Calculated properties

DFT (PBEsol) run on Tl2VCl5Br (I4mm) finished: volume = 25.0 A^3/atom
DFT (PBEsol) run on Hf2NbVN4 (Cm) finished: volume = 10.6 A^3/atom
LAK run on CaSb (P63/mmc), +4.5% biaxial strain in the (0001) plane (remark: doubtful: the k-mesh, or the interpolation on it, may be too coarse) finished: volume = 35.9 A^3/atom
HSE06 hybrid DFT run on Ta4AlW5 (P4/mmm), (100) biaxial strain, ε = -1.2% finished: volume = 16.3 A^3/atom
DFT (PBEsol) run on Ru5Co2 (C2/m), spin-parallel state finished: volume = 12.7 A^3/atom
r2SCAN meta-GGA run on W2Au10Zn3Pd (Amm2) finished: volume = 16.5 A^3/atom
PBEsol+SOC run on LaY3Ag2 (P4/mmm), [110] axis strained uniaxially by +1.2% finished: volume = 26.4 A^3/atom
r2SCAN meta-GGA run on BaAl2ZrO6 (R32), at 6 GPa finished: volume = 10.5 A^3/atom
SevenNet-0+D3(BJ) (machine-learned potential) run on As2S2Se (R3m), (0001) biaxial strain, ε = -0.5% finished: volume = 21.0 A^3/atom
DFT (PBEsol) run on PtS (P42/m), +2% biaxial strain in the (100) plane finished: volume = 17.1 A^3/atom; vs measured: unstrained PtS (P42/mmc): volume = 18.36 Å³/atom (diffraction)
HSE06 hybrid DFT run on ordered AlP0.8Sb0.2 (R3m), [0001] axis strained uniaxially by +1.5% finished: volume = 22.3 A^3/atom
r2SCAN meta-GGA run on PtCd3 (I4/mmm) finished: volume = 18.5 A^3/atom